DFT results

MACE-MPA-0 (machine-learned potential) run on Ge2PdSrZn in I-4m2 finished: bulk modulus B = 66 GPa
MACE-MPA-0 (machine-learned potential) run on Ir5Nb4Zn in P4/mmm finished: bulk modulus B = 239 GPa
PET-OMat-S (machine-learned potential) run on Rh5Ru7 in P-6m2 finished: bulk modulus B = 274 GPa
PET-OMAD-S (machine-learned potential) run on AlMgZn in P-62m finished: bulk modulus B = 61 GPa
SevenNet-l3i5 (machine-learned potential) run on MoReSn2W2 in Cmcm finished: bulk modulus B = 136 GPa
PBEsol run on Mo3V8 in C2/m finished: bulk modulus B = 218 GPa
PET-MAD-S 1.6+D3(BJ) (machine-learned potential) run on Ba2H2Te in I4/mmm finished: bulk modulus B = 34 GPa
rVV10 run on BiSbSnTe4 in P2/m finished: bulk modulus B = 35 GPa
PET-OMAD-S (machine-learned potential) run on AuCaLaZn in F-43m finished: bulk modulus B = 57 GPa
MACE-MPA-0 (machine-learned potential) run on NOSb in Cc finished: bulk modulus B = 30 GPa
PET-OMat-S (machine-learned potential) run on MnPd4 in I4/m (remark: not the ground state) finished: bulk modulus B = 124 GPa
PBEsol run on As3BGa4Sb2 in R3m finished: bulk modulus B = 69 GPa
PET-OMat-S (machine-learned potential) run on CdSnZn2Te4 in C2/m finished: bulk modulus B = 47 GPa
EAM (force field) run on Ag4Al5 in I4/mmm finished: bulk modulus B = 104 GPa
MACE-MPA-0 (machine-learned potential) run on Cu5NiSn2 in Pmm2 finished: bulk modulus B = 117 GPa
PBEsol run on Ti4Ni2Al5 in P2/m finished: bulk modulus B = 125 GPa
rVV10 run on PtS3Se7Sn4 in Cm finished: bulk modulus B = 37 GPa
PBEsol run on O3SrTc in C2/m finished: bulk modulus B = 95 GPa
PBEsol run on Ge2Si2Y3 in C2/m finished: bulk modulus B = 90 GPa
PET-OMAD-S (machine-learned potential) run on cadmium silicon phosphide in I-42d finished: bulk modulus B = 81 GPa; vs lab value: bulk modulus = 97 GPa (chalcopyrite)
PET-OMat-S+D3(BJ) (machine-learned potential) run on AsAuCs2 in Cmcm finished: bulk modulus B = 15 GPa
PBEsol run on Y3Fe4B4C3 in I4/mmm finished: bulk modulus B = 178 GPa
PBEsol run on LaPtGa3 in I4mm finished: bulk modulus B = 100 GPa
HSE06 run on C3Sc4 in I-43d finished: bulk modulus B = 121 GPa; vs lab value: bulk modulus = 157 GPa
MACE-MPA-0 (machine-learned potential) run on FeGaMn2 in Fm-3m finished: bulk modulus B = 136 GPa
PBEsol run on ordered In0.5Al0.5Se in P-1 finished: bulk modulus B = 22 GPa
HSE06+D3 run on Be3SSe2 in C2/m finished: bulk modulus B = 33 GPa
PET-MAD-S 1.6 (machine-learned potential) run on Ga5In2P3Sb4 in R3m finished: bulk modulus B = 57 GPa
PBEsol run on ordered Cd0.4Zn0.6S0.2Te0.8 in R3m finished: bulk modulus B = 48 GPa
PET-OMAD-S (machine-learned potential) run on PbSSn4Te4 in I4/mmm finished: bulk modulus B = 44 GPa
PET-OMAD-S+D3(BJ) (machine-learned potential) run on ordered Al2Sn0.5Si0.5Se in I-4 finished: bulk modulus B = 59 GPa
PET-MAD-S 1.6 (machine-learned potential) run on MoTa4 in R-3m finished: bulk modulus B = 153 GPa